orthorhombic PdNiGeSi (Pmc21), (010) slab, film thickness 11.8 Å by LDA -> work function 4.63 eV
orthorhombic selenium (Pbam), (110) slab, film thickness 14.5 Å by LDA -> work function 5.13 eV [experimental value: Se (phase not stated): work function = 5.9 eV (clean surface in vacuum)]
hexagonal Li3Ag (P63/mmc), (0001) slab, film thickness 4.6 Å by PBEsol -> work function 3.41 eV
hexagonal close-packed lutetium, (0001) slab, film thickness 21.9 Å by PBE -> work function 3.37 eV [experimental value: Lu (P63/mmc): work function = 3.3 eV (experimental value quoted from Michaelson's 1977 compilation)]
cubic manganese(II) selenide (Fm-3m), (001) slab, film thickness 13.1 Å by PBE (remark: not the ground state) -> work function 3.92 eV
antifluorite Mg2Sn (Fm-3m), (110) surface, 14.3 Å film by PBE+D3(BJ) -> work function 3.68 eV
MoSeTe (Pmn21), sheet, 2 layers by LDA (remark: doubtful) -> work function 4.59 eV
tetragonal TiNbO4 (I-4m2), (100) slab, film thickness 7.8 Å by LDA -> work function 4.21 eV